We ran optB88-vdW on graphite (C) (P63/mmc) (+3% shear strain between [11-20] and [0001]) and found that its strain energy E_s is 0.116 meV per atom and its shear stress is 0.139 GPa.

When orthorhombic TiBr2I2 (Cmmm) is calculated with r2SCAN+D3(BJ), the volume is 32.3 A^3/atom.

When a 2D sheet of tin disulfide is calculated with LDA, the electron affinity χ is 5.40 eV.

When MgZnGa4O8 (Amm2) is calculated with PBEsol, the electron effective mass is 0.23 m_e.

In the lab, CdS (P63mc) at ambient pressure shows a band gap of 2.4 eV (bulk). When rock-salt CdS (Fm-3m) (at 2.5 GPa) is calculated with r2SCAN, the theoretical smallest valence-to-conduction band gap at the same k-point is 2.535 eV.

We ran r2SCANh on orthorhombic CH3Cl3Sn (Pnma) and found that its theoretical smallest valence-to-conduction band gap at the same k-point is 5.025 eV.

When hexagonal NiPdBa2Sb2 (P-6m2) is calculated with PBEsol+DMFT, the long-time d-shell moment in the paramagnet (maximum over sites) is 0.513 μ_B, the largest unscreened (instantaneous) d-shell local moment is 0.992 μ_B and the quasiparticle mass enhancement is 2.403.

When Ca2CoCuO4 (Immm) (Immm order with 100% unlike pairs) is calculated with BEEF-vdW, the net magnetization is 0.37 μB/atom.

When rhombohedral Pt7Ta6 (R-3m) is calculated with HSE06, the volume is 16.5 A^3/atom.

When cubic Au3V (Pm-3m) (constrained to the VPt3 lattice) is calculated with PBEsol+DMFT, the long-time d-shell moment in the paramagnet (maximum over sites) is 3.196 μ_B and the largest unscreened (instantaneous) d-shell local moment is 3.400 μ_B.

We ran PBEsol on MgNb2B6 (P6/mmm) and found that its volume is 9.1 A^3/atom.

We ran r2SCAN on orthorhombic In5PAs3Sb (Imm2) and found that its Θ_D (elastic) is 244.1 K.

We ran LAK on tetragonal In5RuSc (P4/mmm) and found that its N(E) within ~0.2 eV of E_F is 0.407 states/eV per atom.

Measurements on unstrained PbO2 (P42/mnm) find a density of 9.4 g/cm³ (298 K). When pyrite-type lead dioxide (under uniaxial strain of +1.5% in the [001] direction) is calculated with r2SCAN, the density is 10.17 g/cm^3, the nearest-neighbor distance averaged over all atoms is 2.188 Å, the minimum distance from O to its nearest neighbors is 2.188 Å, the maximum distance from O to its first-shell neighbors is 2.213 Å and the mean lateral strain ε_lat is -0.514 %.

When tetragonal Pt5La2Si2 (P4/mmm) (constrained to the Y2Pt5Si2 lattice) is calculated with r2SCAN (remark: doubtful), the N(E) within ~0.2 eV of E_F is 0.454 states/eV per atom.

When tetragonal AlCuCo (I4mm) is calculated with PBEsol, the single-crystal elastic constant C13 is 151.6 GPa, the single-crystal elastic constant C33 is 205.7 GPa, the single-crystal elastic constant C44 is 131.5 GPa, the ν_VRH is 0.300, the polycrystalline longitudinal elastic wave velocity v_l is 6.262 km/s and the speed of sound (shear waves, polycrystal) is 3.350 km/s.

When triclinic C4H5BrN2O (P-1) (external pressure of 3 GPa) is calculated with HSE06+BSE, the E_b (lowest direct exciton) is 0.912 eV and the RI at 589 nm (incl. excitons) is 1.966.

We ran PBEsol on monoclinic SnAg4 (C2/m) (biaxially strained by +2.4% in the (100) plane) and found that its volume is 18.1 A^3/atom.

When trigonal GaIn7Te3Se5 (P3m1) (biaxially strained by -1.5% in the (0001) plane) is calculated with rev-vdW-DF2 (remark: doubtful: the gap is so narrow that the bands may be crossed or inverted), the theoretical smallest valence-to-conduction band gap at the same k-point is 0.083 eV.

We ran PET-OMat-S (machine-learned potential) on YIrAl (P-62m) and found that its formation energy from the elements is -0.93 eV/atom.

We ran PBEsol on orthorhombic CdAu6Sb (Pmm2) and found that its density is 16.19 g/cm^3, its nearest-neighbor distance averaged over all atoms is 2.914 Å, its lattice constant a is 4.734 Å, its b-axis lattice constant is 5.980 Å, its c lattice constant is 5.130 Å and its average distance from the Sb site to its 12 nearest neighbors is 2.972 Å.

We ran PBEsol on trigonal CrNa3Br6 (P-31c) and found that its formation energy from the elements is -1.35 eV/atom.

When tetragonal Cd5TiSc4 (P4/mmm) (ε_biax = +1% in the (110) plane, all other strains zero) is calculated with r2SCAN (remark: doubtful), the strain energy E_s is 2.462 meV per atom and the average in-plane normal stress (+ tensile, − compressive) is 1.785 GPa.

As measured, MoS2 (P63/mmc) has an electron mass of 0.85 m_e (approximate, electron-doped surface layer, density of order 1e13 cm-2, ARPES). When MoS2 (P-6m2) (at 2 GPa) is calculated with vdW-DF-cx, the electron effective mass is 0.63 m_e.

We ran MN12-SX on 2H delafossite copper aluminum oxide and found that its theoretical energy gap is 3.68 eV.

We ran r2SCAN on cubic BiMg6SbN (F-43m) and found that its volume is 19.8 A^3/atom.

When rhombohedral SnSi5 (R32) (constrained to the GeSi5 lattice) is calculated with GFN1-xTB (tight binding), the Voigt–Reuss–Hill shear modulus is 38.81 GPa, the E_VRH is 102.6 GPa, the single-crystal elastic constant C11 is 153.4 GPa, the single-crystal elastic constant C12 is 70.89 GPa, the single-crystal elastic constant C13 is 58.58 GPa and the single-crystal elastic constant C33 is 179.7 GPa.

When tetragonal MgCsP (P4/nmm) is calculated with MACE-MPA-0 (machine-learned potential), the single-crystal elastic constant C44 is 12.21 GPa, the ν_VRH is 0.245, the polycrystalline longitudinal elastic wave velocity v_l is 3.580 km/s, the speed of sound (shear waves, polycrystal) is 2.081 km/s and the Θ_D (elastic) is 221.2 K.

When trigonal Hg2MgSTe2 (P3m1) is calculated with PET-MAD-S 1.6 (machine-learned potential), the formation energy from the elements is -0.57 eV/atom.

In experiments on Mg2GeO4 (Fd-3m), the highest zone-centre phonon is 777 cm⁻¹ (powder, Raman). We ran PBEsol on trigonal magnesium orthogermanate (P-3m1) (remark: without LO-TO splitting) and found that its ω_max(Γ) is 775 cm-1.

We ran PET-OMAD-S (machine-learned potential) on hexagonal Zn2SrBaSi2 (P-6m2) and found that its formation energy from the elements is -0.41 eV/atom.

We ran PBEsol on tetragonal Ga2InY2N5 (I4mm) (remark: doubtful) and found that its hole effective mass m_h* harmonically averaged over directions is 0.837 m_e.